Simulation summary

With r2SCAN, we obtain for monoclinic Be2EuSi2O7 [C2] (remark: the magnetic order is undecided) a largest atomic magnetic moment of 6.81 μ_B, a spontaneous magnetization of 0.64 T and an energetic preference for ferromagnetism over the lowest-lying alternative ordering of 0.0 meV per magnetic atom.

Calculations on SnAs2 [P-3m1] with r2SCAN yield an enthalpy of formation of 0.12 eV atom⁻¹.

Calculations on hexagonal RhNiCo6 [P-6m2] with r2SCAN yield a calculated density of 9.57 g/cm^3, a formation energy with respect to competing phases of 27 meV per atom, a cohesive energy per atom of 4.79 eV atom⁻¹ and a density of states at the Fermi level of 0.83 per eV per atom.

Calculations on Co3Ga2Ge2 [Pn-3m] with the learned potential PET-OMATPES, at its own relaxed structure and not DFT's yield a V0 (MLIP-relaxed structure) of 13.09 Å³/atom, a formation energy from a machine learning potential at its own optimized geometries of -0.036 eV atom⁻¹ and a ΔE_MLIP vs. competing phases (all phases MLIP-relaxed) of 125 meV per atom.

With HSE06, we obtain for tetragonal Mg3B2N4 [P42/mcm] a calculated smallest direct gap of 3.64 eV.

With r2SCAN, we obtain for hexagonal Pt2LuCaP2 [P63/mmc] a calculated bandgap of 0.00 eV.

Calculations on tetragonal BaPdC4N4 [P4/mmm] with r2SCAN yield a calculated density of 2.69 g/cm^3 and a cohesive energy per atom of 5.75 eV atom⁻¹.

Calculations on fluoborite (Mg3BO3F3) with r2SCAN+rVV10 yield a net magnetization of 0.00 μB/atom.

With PBE, we obtain for hexagonal Ga2Gd [P63/mmc] an enthalpy of formation of -0.65 eV atom⁻¹. As measured, Ga2Gd (P6/mmm) has a formation enthalpy of -218.4 kJ/mol (high-temperature direct synthesis calorimetry).

With PBE, we obtain for cubic BiBr3 [P213] a volume per atom of 40.3 Å³/atom. Experimentally, BiBr3 (C2/m) has a volume of 36.37 Å³/atom (diffraction).

Calculations on triclinic Ba4NI3Cl2 [P1] with r2SCAN+rVV10 yield a calculated density of 4.41 g/cm^3 and a cohesive energy per atom of 4.14 eV atom⁻¹.

Calculations on hexagonal Bi3TlCs2 [P63/mmc] with a learned potential, which relaxed it where DFT didn't yield a volume from machine-learning force field relaxation without DFT refinement of 37.47 Å³/atom, a formation energy E_f from a purely MLIP-based relaxation of -0.391 eV atom⁻¹ and an energy above hull (E_hull) from relaxation with only a machine learning interatomic potential of -9 meV per atom.

Calculations on RbF·2H2O [I4/mcm] with DD-r2SCANH with spin-orbit coupling yield a smallest vertical gap relative to the band gap Eg, both from DD-r2SCANH of 0.00 eV.

Calculations on cubic TiPdBa2O6 [Fm-3m] with HSE06 yield a calculated smallest direct gap of 2.09 eV.

With vdW-DF3-opt2, we obtain for hexagonal SnNaN [P63mc] a net magnetization of 0.00 μB/atom.

With r2SCAN, we obtain for tetragonal Zn2Ni2Ge [I4/mmm] an enthalpy of formation of -0.15 eV atom⁻¹.

Calculations on monoclinic GeAs2S5 [P21] with HSE06 yield a calculated smallest direct gap of 3.35 eV.

Calculations on Sn2GeTe3 [P-3m1] with HSE06 yield a calculated smallest direct gap of 0.28 eV.

Calculations on Ac2NiCoO6 [Fm-3m] with r2SCAN yield a net magnetization of 0.30 μB/atom.

With HSE06, we obtain for trigonal TiAlKO4 [P31c] a net magnetization of 0.00 μB/atom.

With r2SCAN+U fit to orders, we obtain for monoclinic V2O3 [C2/c] (transition: Néel) a mean-field Néel temperature T_N from energy mapping of 355 K, a paramagnetic Curie temperature θp by total-energy mapping of magnetic orders of -135 K, a magnon bandwidth from energy mapping of 116 meV and a magnon velocity from energy mapping of 22.1 km s⁻¹. Experimentally, V2O3 (R-3c) has a Curie-Weiss temperature of -600 K (metallic state).

Calculations on tetragonal Ir2LaSi [I41/amd] with PBE yield a net magnetization of 0.00 μB/atom.

Calculations on tetragonal SnSrLi2S4 [I-42m] with HSE06 yield a calculated bandgap of 3.64 eV. Measurements on SnSrLi2S4 (I-42m) find a band gap of 3.1 eV (powder, optical absorption edge).

With r2SCAN, we obtain for cubic NiRbBr3 [Pm-3m] a calculated density of 4.69 g/cm^3, a formation energy with respect to competing phases of 66 meV per atom and a cohesive energy per atom of 3.05 eV atom⁻¹.

With r2SCAN+U, we obtain for tetragonal SnCrF4 [I4/mcm] an enthalpy of formation of -2.50 eV atom⁻¹.

With r2SCAN, we obtain for trigonal Na2Ga2O7B2 [P-31c] a calculated density of 3.33 g/cm^3, a formation energy with respect to competing phases of 30 meV per atom and a cohesive energy per atom of 5.37 eV atom⁻¹.

With r2SCAN+U+rVV10, we obtain for trigonal Mn3Cl5 [P-3m1] a volume per atom of 22.6 Å³/atom.

With spin-polarised G0W0@HSE06, we obtain for monoclinic VLiO2 [C2/m] an energy of the lowest unoccupied d state relative to the CBM (G0W0 on HSE06) of 0.00 eV.

Calculations on Rb2TiSe3 [Cmcm] with PBE yield a calculated smallest direct gap of 0.84 eV.

Calculations on orthorhombic Ni6LaP2 [Cmcm] with r2SCAN yield a largest atomic magnetic moment of 0.59 μ_B, a spontaneous magnetization of 0.00 T, a modulus of the electron spin polarization P(EF) of 0.0 % and an energetic preference for ferromagnetism over the lowest-lying alternative ordering of -12 meV per magnetic atom.

With a learned potential, on a structure that the potential relaxed and DFT didn't, we obtain for orthorhombic Cu2Li2O3 [Immm] a V_MLIP (MLIP-relaxed geometry, not DFT-relaxed) of 10.68 Å³/atom, a MLIP formation energy (MLIP-relaxed structure, no DFT relaxation) of -1.327 eV atom⁻¹ and a machine-learned force field energy above the hull of competing phases (MLFF-optimised geometry, not optimised by DFT) of 46 meV per atom.

With r2SCAN, we obtain for tetragonal Rh2UAs2 [P4/nmm] a volume per atom of 18.0 Å³/atom.